Within r²SCAN, rhombohedral Cd$_{4}$ZnS$_{4}$Se (R3m, rhombohedral) (biaxial ε$_{∥}$ = +1.2%, (0001) plane) is found to have an a-axis length of 4.172 Å, a cell length c of 50.12 Å, a density of 4.762 g/cm3, an average nearest-neighbor distance of 2.500 Å, a distance from zinc to the closest atom in its first coordination shell of 2.332 Å and a longest Zn–neighbour distance in the first coordination sphere of 2.519 Å. tetragonal Mg$_{4}$GeSe$_{5}$ (I4/m, tetragonal) (biaxial ε$_{∥}$ = +1%, (001) plane) was studied in r²SCAN, where its a-axis length equals 8.810 Å, its cell length c equals 5.482 Å, its density equals 4.408 g/cm3, its average nearest-neighbor distance equals 2.741 Å, its distance from selenium to the closest atom in its first coordination shell equals 2.741 Å and its longest Se–neighbour distance in the first coordination sphere equals 2.832 Å. Within r²SCAN, orthorhombic ordered Sc$_{0.5}$In$_{0.5}$N (Pmmn, orthorhombic) (under 6 GPa) is found to have an a-axis length of 3.231 Å, a b-axis lattice constant of 4.552 Å, a cell length c of 6.386 Å, a density of 6.641 g/cm3, an average nearest-neighbor distance of 2.237 Å and a distance from nitrogen to the closest atom in its first coordination shell of 2.208 Å. tetragonal ZrGeTe (P4/nmm, tetragonal) was studied in GGA-PBEsol, where its a-axis length equals 3.847 Å, its cell length c equals 8.546 Å, its density equals 7.653 g/cm3 and its average nearest-neighbor distance equals 2.843 Å. In experiments on it, a = 3.83, c = 8.6 Å (diffraction) and the density is 7.66 g/cm³ (tetragonal, X-ray density). Within HSE06+D3, trigonal Bi$_{4}$Sb$_{2}$S$_{3}$ (P$\bar{3}$m1, trigonal) is found to have an a-axis length of 4.207 Å, a cell length c of 16.73 Å, a density of 7.612 g/cm3, an average nearest-neighbor distance of 2.882 Å, a distance from sulfur to the closest atom in its first coordination shell of 2.738 Å and a longest S–neighbour distance in the first coordination sphere of 3.003 Å. Within r²SCAN, BaCu3O4 (Cmmm) (+3% uniaxial strain along [001]) is found to have an a-axis length of 5.496 Å, a b-axis lattice constant of 10.94 Å, a cell length c of 4.072 Å, a density of 5.315 g/cm3, an average nearest-neighbor distance of 2.034 Å and a distance from copper to the closest atom in its first coordination shell of 1.916 Å. In the lab, BaCu3O4 (Cmmm) shows a = 5.5, b = 10.98, c = 3.92 Å (diffraction, on the paper's own axes). Within GGA-PBEsol, hexagonal CuYSn (P6$_{3}$mc, hexagonal) is found to have an a-axis length of 4.478 Å, a cell length c of 7.185 Å, a density of 7.217 g/cm3 and an average nearest-neighbor distance of 2.740 Å. When it is measured, a = 4.513, c = 7.274 Å (powder and single-crystal XRD). Within HSE, Al2PSb (Pmc21) is found to have an a-axis length of 4.100 Å, a b-axis lattice constant of 7.109 Å, a cell length c of 6.740 Å, a density of 3.495 g/cm3 and an average nearest-neighbor distance of 2.451 Å.